Simulation summary

[MACE-MPA-0 (machine-learned potential)] CrInF6 [R-3]: volume = 14.5 Å3/atom
[PET-OMat-S (machine-learned potential)] Nb2MoN3 [I4/mmm]: volume = 10.9 Å3/atom
[PBEsol] Cs2Rb2KCuSb2 [R-3m], -2% (10-10) biaxial strain: volume = 38.7 Å3/atom
[PET-OMAD-S (machine-learned potential)] Sb2Te3 [R-3c]: volume = 34.9 Å3/atom; vs observed: Sb2Te3 (R-3m): volume = 31.24 Å³/atom (diffraction)